crystal, symmetry, case, method, volume [Å³ per atom], measured
hexagonal PdTe, -, under biaxial strain of +0.5% in the (0001) plane, N12, 21.0, unstrained PdTe (P63/mmc): volume 21.17 Å³/atom (diffraction)
HfNbMo2C4, Pmm2, -, HSE06, 10.8, -
monoclinic In6Bi3Pt, Cm, -, r2SCAN, 28.8, -
InBiO2, P63/mmc, -3.6% biaxial strain in the (11-20) plane, r2SCAN, 16.2, -
hexagonal ZrC2, P6/mmm, -, rSCAN, 9.8, -
rhombohedral Mg2Pb2SnS5, R3m, +1.2% [0001] uniaxial strain, MACE-MPA-0 (machine-learned potential), 23.0, -
K2Ag2ThS4, C2/m, -0.8% uniaxial strain along [100], r2SCAN, 25.2, -
monoclinic Ti2Bi5O12, C2/m, -, PBEsol, 13.9, -
monoclinic GeSi3, C2/m, -, r2SCAN, 20.7, -
TlI, Fm-3m, -, PBEsol, 40.8, TlI (Pm-3m): volume 36.99 Å³/atom (diffraction)
SrCa2PbTe3Se, Pm, -, PET-MAD-S 1.6 (machine-learned potential), 32.8, -
ScIrSi3, I4mm, -, OFR2, 16.1, -
MoIn4, Im-3m, -, TM, 25.2, -
tetragonal BeCdSn2Bi4, I-4, -, PET-OMAD-S (machine-learned potential), 33.6, -
tetragonal Ca2AuAg, P4/mmm, -, LAK, 25.7, -
AgI, Fm-3m, -, PET-OMat-S (machine-learned potential), 29.0, AgI (P6mm): volume 34.45 Å³/atom (diffraction)
monoclinic Sr2BaPbS4, P2/m, -, PET-OMAD-S (machine-learned potential), 27.8, -
rhombohedral Pb3GeSe4, R-3m, -, PBEsol, 26.6, -
Pb2SnSTe2, P3m1, -0.8% biaxial strain in the (0001) plane, r2SCAN, 31.2, -
rhombohedral Al5As2P3, R3m, under biaxial strain of +1.5% in the (0001) plane, GFN1-xTB (tight binding), 21.9, -
Li4Sr3SnGeN6, Cm, -, SevenNet-0 (machine-learned potential), 14.1, -
TiO, P-62m, -, GFN1-xTB (tight binding), 10.1, TiO (Fm-3m): volume 9.11 Å³/atom (diffraction)
rutile SnO2, P42/mnm, -1.2% [100] uniaxial strain, PBEsol, 12.1, unstrained SnO2 (P42/mnm): volume 11.92 Å³/atom (diffraction)
RuB, P-6m2, -, r2SCAN, 10.1, -